With HSE06, we obtain for a neutral oxygen interstitial defect in AsCs2Li4Sb in Pmm2, #25 (32 atoms/cell) a calculated width of the largest electronic gap close to E_F of 1.434 eV and a calculated occupied-unoccupied gap of 1.434 eV.
Calculations on a silver atom occupying a cadmium lattice site (site 4 of 4) in ordered Cd0.8Zn0.2S in Cm, #8 (on 1 of 12 sublattice sites) with AM05 yield a calculated width of the largest electronic gap close to E_F of 0.927 eV and a calculated occupied-unoccupied gap of 0.000 eV.
With HSE06, we obtain for an iridium atom occupying a zinc lattice site (site 1 of 3) in α-P2Zn3 (on 1 of 24 sublattice sites) a calculated width of the largest electronic gap close to E_F of 0.253 eV and a calculated occupied-unoccupied gap of 0.000 eV. Experiment gives undoped P2Zn3 (P42/nmc) a band gap of 1.5 eV (300 K, direct).
Calculations on Ba8Mg4AsO11 in C2 with HSE06 (remark: doubtful: the run may have ended in a false, metastable or unconverged electronic or spin state) yield a calculated width of the largest electronic gap close to E_F of 2.039 eV and a maximum atom-resolved spin moment of 0.000 Bohr magnetons.
With HSE06, we obtain for a neutral vacancy on the sulfur sublattice (site 1 of 4) in ordered Cd0.25Zn0.75S in Cm, #8 (32 atoms/cell) a calculated width of the largest electronic gap close to E_F of 2.084 eV and a calculated occupied-unoccupied gap of 2.084 eV. In the lab, Cd0.25Zn0.75S (alloy, P63mc) shows a band gap of 3.2 eV (film, optical absorption).
Calculations on Cs2GaLi3O4 in Ibam, #72 with HSE06 yield a calculated width of the largest electronic gap close to E_F of 5.508 eV and a calculated occupied-unoccupied gap of 5.508 eV.
With HSE06, we obtain for the neutral oxygen self-interstitial in InO4Ta in Pnc2, #30 (24 atoms/cell) a calculated width of the largest electronic gap close to E_F of 4.870 eV and a calculated occupied-unoccupied gap of 4.870 eV.
With r²SCAN, we obtain for As substituting for Se in La2OSeF2 in R-3m (1 in 6) a calculated width of the largest electronic gap close to E_F of 1.715 eV and a calculated occupied-unoccupied gap of 0.243 eV.